Within r2SCAN meta-GGA, TaAs2 [P21/c] is found to have a net magnetization of 0.00 μ_B/atom.
Co3B2 [Pnnm] was studied in r2SCAN meta-GGA, where its net magnetization equals 0.00 μ_B/atom.
Within r2SCAN meta-GGA, MgAl2GeO6 [R-3] is found to have a net magnetization of 0.00 μ_B/atom.
Within r²SCAN+U, Yb3MnAsF5 [P63mc] is found to have a net magnetization of 0.00 μ_B/atom.
Within r2SCAN meta-GGA, Ti2Po [P4/nmm] is found to have a net magnetization of 0.00 μ_B/atom.
MnFeO3 [R3] was studied in r2SCAN meta-GGA, where its net magnetization equals 0.20 μ_B/atom.
Mn5Ga2 [I4/mmm] was studied in DFT (PBEsol), where its net magnetization equals 0.00 μ_B/atom.
Within rev-vdW-DF2, SbAs [R-3m] is found to have a net magnetization of 0.00 μ_B/atom.
BiInO3 [P-1] was studied in r2SCAN meta-GGA, where its net magnetization equals 0.00 μ_B/atom.
WFe4 [Fmmm] was studied in r2SCAN meta-GGA (remark: the magnetic order is undecided), where its net magnetization equals 0.00 μ_B/atom.
Within HSE06 hybrid DFT, Sr3RuO5 [C2/c] is found to have a net magnetization of 0.00 μ_B/atom.
TiNiH3 [Cmcm] was studied in r2SCAN meta-GGA, where its net magnetization equals 0.00 μ_B/atom.
Within r2SCAN meta-GGA, Hf8Ta4C7N4 [P3m1] is found to have a net magnetization of 0.00 μ_B/atom.
Within r²SCAN+rVV10, Ni(SCN)2 [C2/m] is found to have a net magnetization of 0.00 μ_B/atom.
YInN2 [P-3m1] was studied in r2SCAN meta-GGA, where its net magnetization equals 0.00 μ_B/atom.
Within r2SCAN meta-GGA, GaHfN [I4/mmm] is found to have a net magnetization of 0.00 μ_B/atom.
HfPtSi [Pnma] was studied in r2SCAN meta-GGA, where its net magnetization equals 0.00 μ_B/atom.
Within r2SCAN meta-GGA, MgF2 [Cmcm] is found to have a net magnetization of 0.00 μ_B/atom.
Within r2SCAN meta-GGA, K2NaCr3H12 [Pmna] is found to have a net magnetization of 0.00 μ_B/atom.
In experiments on MnPdGe (P-62m), the saturation moment per atom is 1.167 μB (powder, 6 K, saturation magnetization). MnPdGe [Pnma] was studied in r2SCAN meta-GGA (remark: the magnetic order is undecided), where its net magnetization equals 0.00 μ_B/atom.
Within r²SCAN+rVV10, FeAlSb [P3m1] is found to have a net magnetization of 0.00 μ_B/atom.
Ca5As8 [C2/m] was studied in r2SCAN meta-GGA, where its net magnetization equals 0.00 μ_B/atom.
Co2Al2S5 [Pmc21] was studied in r²SCAN+rVV10, where its net magnetization equals 0.00 μ_B/atom.
Within r2SCAN meta-GGA, LaPtNbO6 [Pna21] is found to have a net magnetization of 0.00 μ_B/atom.
Measurements on Fe2NiGa (inverse Heusler, Hg2CuTi type, F-43m) find a saturation moment per atom of 1.222 μB (SQUID magnetometry). Within r2SCAN meta-GGA, Fe2NiGa [P4/nmm] is found to have a net magnetization of 1.32 μ_B/atom.
Ca11La3Sm2O14 [P4mm] was studied in r²SCAN0 (remark: 4f moments left out), where its net magnetization equals 0.01 μ_B/atom.
Within r2SCAN meta-GGA, CuSnCl3 [R3c] is found to have a net magnetization of 0.00 μ_B/atom.
Within r2SCAN meta-GGA, Co3Pd5O8 [R-3m] is found to have a net magnetization of 0.00 μ_B/atom.
Within r2SCAN meta-GGA, ZrTiO4 [P2/c] is found to have a net magnetization of 0.00 μ_B/atom.
DyNiGe3 [Cmmm] was studied in r2SCAN meta-GGA (remark: 4f moments left out), where its net magnetization equals 0.00 μ_B/atom.
CsCoO2 [P212121] was studied in HSE06 hybrid DFT, where its net magnetization equals 0.00 μ_B/atom.
Ag2CuO(SeO3) [P21/m] was studied in r²SCAN+rVV10, where its net magnetization equals 0.00 μ_B/atom.